CdCl2 in Pnnm, on the lattice of CaCl2 by HSE06 → theoretical lowest direct band-gap energy E$_{dir}$ 3.668 eV; vs experimental value: unstrained CdCl2 (R-3m): band gap = 6.4 eV (single crystal, near-normal-incidence reflectance)
rhombohedral BiSb$_3$Te$_6$ in R3m by r2SCAN → theoretical lowest direct band-gap energy E$_{dir}$ 0.147 eV; vs experimental value: BiSb3Te6 (alloy, R-3m): band gap = 0.17 eV (FTIR absorption edge)
α-germanium selenide, -4.5% strain along the [001] axis, no transverse cell relaxation by GW (G0W0@PBEsol) → theoretical lowest direct band-gap energy E$_{dir}$ 0.874 eV; vs experimental value: unstrained GeSe (Pnma): smallest direct gap = 1.15 eV (single crystal, room-temperature absorption)
monoclinic W$_4$STe$_7$ in Cm by LDA → theoretical lowest direct band-gap energy E$_{dir}$ 0.798 eV
cubic aluminum fluoride (AlF$_3$) in Pm-3m, -1% (001) biaxial strain by GW (G0W0@PBE) → theoretical lowest direct band-gap energy E$_{dir}$ 13.48 eV; vs experimental value: unstrained AlF3 (R-3c): band gap = 11.0 eV (approximate value)
rhombohedral GeSi$_5$N$_8$ in R-3m, (0001) biaxial strain, ε$_∥$ = -3%, ε$_⊥$ = 0 by PBEsol → theoretical lowest direct band-gap energy E$_{dir}$ 2.661 eV
HfZr3O8 in Amm2, -4.5% uniaxial strain along [001], other dimensions held by PBE → theoretical lowest direct band-gap energy E$_{dir}$ 3.796 eV
orthorhombic Cd$_2$Be$_2$S$_3$Se in Pmm2 by LDA → theoretical lowest direct band-gap energy E$_{dir}$ 1.403 eV
tetragonal Sc$_2$InN$_3$ in I4/mmm, -2.25% strain applied along the [001] axis by HSE06 → theoretical lowest direct band-gap energy E$_{dir}$ 1.675 eV
trigonal W$_3$MoS$_2$Se$_6$ in P3m1, -0.8% (0001) biaxial strain by HSE06@PBE → theoretical lowest direct band-gap energy E$_{dir}$ 1.415 eV
rhombohedral KLiNb$_2$O$_6$ in R32, at 6 GPa by HSE06@PBE → theoretical lowest direct band-gap energy E$_{dir}$ 3.963 eV
cubic perovskite lead metagermanate by HSE06 → theoretical lowest direct band-gap energy E$_{dir}$ 2.971 eV